Computed values

MgNiTh2N4 (magnesium nickel thorium nitride) in Pmm2, No. 25 by DFT (PBEsol) (remark: without LO-TO splitting) -> highest-frequency Γ mode without LO–TO splitting 611 cm-1
YBi3O4Se2 in Amm2 by DFT (PBEsol) (remark: without LO-TO splitting) -> highest-frequency Γ mode without LO–TO splitting 520 cm-1
CaMnAs (calcium manganese arsenide) in P4/nmm, No. 129 by rVV10 (remark: without LO-TO splitting) -> highest-frequency Γ mode without LO–TO splitting 252 cm-1
Cr-Pt compound CrPt3 in Pm-3m, No. 221, fixed CrAu3 cell by rVV10 (remark: without LO-TO splitting) -> highest-frequency Γ mode without LO–TO splitting 121 cm-1
silicon(IV) oxide in I-42d, No. 122 by DFT (r2SCAN) (remark: without LO-TO splitting) -> highest-frequency Γ mode without LO–TO splitting 1131 cm-1 [observed: SiO2 (rutile (stishovite), P42/mnm): highest zone-centre phonon = 967 cm⁻¹ (Raman scattering)]
MgIn2GeN4 in I-4, No. 82 by PET-MAD-S 1.6 (machine-learned potential) (remark: without LO-TO splitting) -> highest-frequency Γ mode without LO–TO splitting 680 cm-1
Al2SiS in I-42d, No. 122 by DFT-LDA (remark: without LO-TO splitting) -> highest-frequency Γ mode without LO–TO splitting 472 cm-1
high-temperature tetragonal niobyl phosphate, (100) in-plane biaxial strain of +0.8% by DFT (r2SCAN) (remark: without LO-TO splitting) -> highest-frequency Γ mode without LO–TO splitting 1168 cm-1